Simulation summary

Formula & Symmetry & System & Functional & Remark & Cell volume per atom [Å³/atom] & measured \\
\hline
hexagonal Zr$_{2}$CSi & P6$_{3}$/mmc, #194 & - & DFT-PBEsol & - & 15.8 & - \\
orthorhombic AlGa$_{4}$N$_{3}$O$_{3}$ & Pmm2, #25 & - & DFT-PBEsol & - & 12.1 & - \\
trigonal ordered Mg$_{0.375}$Cd$_{0.625}$S$_{0.625}$Te$_{0.375}$ & P3m1, #156 & - & DFT-r2SCAN & - & 28.0 & - \\
rhombohedral ordered In$_{0.25}$Ga$_{0.5}$Al$_{0.25}$P & R3m, #160 & - & DFT-PBEsol & - & 21.5 & - \\
V4NiPd & Cmmm & -1.5% biaxial strain in the (001) plane & DFT-HSE06 & - & 12.7 & - \\
rhombohedral ordered InAs$_{0.75}$Sb$_{0.25}$ & R3m, #160 & -0.5% (0001) biaxial strain & GFN1-xTB (tight binding) & - & 29.6 & - \\
tetragonal ZrPd$_{5}$Ga & P4/mmm, #123 & - & optB88-vdW & - & 16.4 & - \\
tetragonal HfSbBi & P4/nmm, #129 & - & DFT-r2SCAN & - & 26.0 & - \\
monoclinic BaLaF$_{5}$ & C2/c, #15 & - & DFT-HSE06 & - & 16.7 & - \\
cubic NaKSe & F$\bar{4}$3m, #216 & - & PET-OMat-S (machine-learned potential) & - & 33.2 & NaKSe (Pnma): volume 28.00 Å³/atom (diffraction) \\
monoclinic Ca$_{4}$PCl$_{5}$ & C2/m, #12 & - & WC & - & 27.0 & - \\
trigonal CsLiCdF$_{6}$ & P312, #149 & - & DFT-PBEsol & - & 18.0 & - \\
monoclinic ordered MnS$_{0.75}$Se$_{0.25}$ & Cm, #8 & - & DFT-PBEsol & not the ground state & 21.4 & - \\
ZrPd & Cmcm & - & DFT-HSE06 & - & 18.9 & - \\
AlLiSe₂ & P3̄m1 & - & AM05 & - & 18.5 & - \\
trigonal ZrSnS$_{3}$Te & P3m1, #156 & - & vdW-DF2 & - & 28.0 & - \\